Calculations on tetragonal Bi₂MoO₆ (No. 121) with TM yield an atomic volume of 15.7 A^3/atom. Experiment gives Bi2MoO6 (Pca21) a volume of 13.64 Å³/atom (diffraction).

Calculations on orthorhombic In₅PAs₂Sb₂ (No. 44) with DFT (PBEsol) yield a VRH shear modulus G of 24.60 GPa, a modulus of elasticity (Hill average) of 63.61 GPa, a νH of 0.293, an estimated Vickers hardness (empirical correlation) of 3.714 GPa, an aggregate compressional wave velocity VP of 3.899 km s⁻¹ and a S-wave velocity of the polycrystalline material of 2.109 km s⁻¹.

Calculations on Sn3GeS2Se6 (P3m1) (+1.2% uniaxial strain along [1-100]) with SevenNet-0+D3(BJ) (machine-learned potential) yield a lowest optical phonon frequency at Γ (imaginary shown as negative) of 11.60 cm^-1.

Calculations on orthorhombic Cs₂PdBr₃Cl (No. 38) with hybrid DFT (HSE06) yield a calculated electronic band gap of 2.97 eV.

Calculations on tetragonal Y₂Ni₃P₄ (No. 115) with PET-OMat-S (machine-learned potential) yield a VRH shear modulus G of 80.94 GPa, a modulus of elasticity (Hill average) of 201.2 GPa, an elastic modulus C11 of 237.1 GPa, an elastic modulus C12 of 66.02 GPa, an elastic modulus C13 of 88.49 GPa and an elastic modulus C33 of 215.3 GPa.

With r2SCAN+rVV10, we obtain for HfScCu (P4/mmm) an atomic volume of 18.7 A^3/atom.

Calculations on antiperovskite Ti₃InN with hybrid DFT (HSE06) yield a lowest optical phonon frequency at Γ (imaginary shown as negative) of 114.3 cm^-1.

With hybrid DFT (HSE06), we obtain for tetragonal Rh₂CuGe (No. 123) a ΔEf of -0.46 eV atom⁻¹.

With PET-OMat-S (machine-learned potential), we obtain for trigonal B₃P₂Sb (No. 156) (+0.75% biaxial strain in the (0001) plane) a strain energy of 1.539 meV per atom and a mean in-plane normal stress in the tension-positive convention of 2.338 GPa.

Calculations on rhombohedral MgZnSSe (No. 160) (-2.4% biaxial strain in the (10-10) plane) with DFT (r2SCAN) yield a calculated electronic band gap of 2.52 eV.

With TASK, we obtain for tetragonal B₅N₄P (No. 82) a harmonic mean of the directional hole effective masses of 0.514 m_e.

With PET-MAD-S 1.6 (machine-learned potential), we obtain for rhombohedral In₂Ga₃Sb₅ (No. 160) a lowest optical phonon frequency at Γ (imaginary shown as negative) of 28.52 cm^-1.

With DFT (PBEsol), we obtain for tetragonal Ag₈Al (No. 139) (+1.5% biaxial strain in the (110) plane) a lowest optical phonon frequency at Γ (imaginary shown as negative) of 78.12 cm^-1.

With DFT (r2SCAN), we obtain for rhombohedral Sc₂GeSe (No. 166) (+2.25% shear strain between [0001] and [1-100]) (remark: without LO-TO splitting) an ω_max(Γ) of 263 cm^-1.

Calculations on trigonal In₂NP (No. 156) (-1.5% biaxial strain in the (0001) plane) with DFT (r2SCAN) (remark: without LO-TO splitting) yield an ω_max(Γ) of 543 cm^-1.

With DFT (r2SCAN), we obtain for Ca6S5Se (C2/m) (-1% uniaxial strain along [100]) a static dielectric constant κ of 10.8.

With hybrid DFT (HSE06), we obtain for monoclinic palladium selenite (No. 11) (-1.6% biaxial strain in the (001) plane) a calculated min. direct gap of 3.091 eV.

Calculations on orthorhombic Mo₂Ru₂CoIrSi₆ (No. 42) with optB86b-vdW yield a calculated electronic band gap of 0.00 eV.

With TPSS, we obtain for Zr3Ga (P63/mmc) a ΔEf of -0.34 eV atom⁻¹.

With DFT (r2SCAN), we obtain for Al4AsSb3 (Pmm2) an atomic volume of 27.7 A^3/atom.

Calculations on tetragonal Zr₅MoSi₄ (No. 83) with DFT (PBEsol) yield a ΔEf of -0.91 eV atom⁻¹.

Calculations on Sc3Ni2Zn (P4/mmm) (+2.4% biaxial strain in the (100) plane, other dimensions held) with hybrid DFT (HSE06) yield a lowest optical phonon frequency at Γ (imaginary shown as negative) of 84.74 cm^-1.

Calculations on rhombohedral Hf₂Ta₃Pt (No. 166) with MS2 (remark: doubtful: it includes the strain energy of another functional's geometry) yield a ΔEf of -0.35 eV atom⁻¹.

With Stillinger-Weber (force field), we obtain for Cd3S2Se (Cmc21) a lowest optical phonon frequency at Γ (imaginary shown as negative) of 87.14 cm^-1.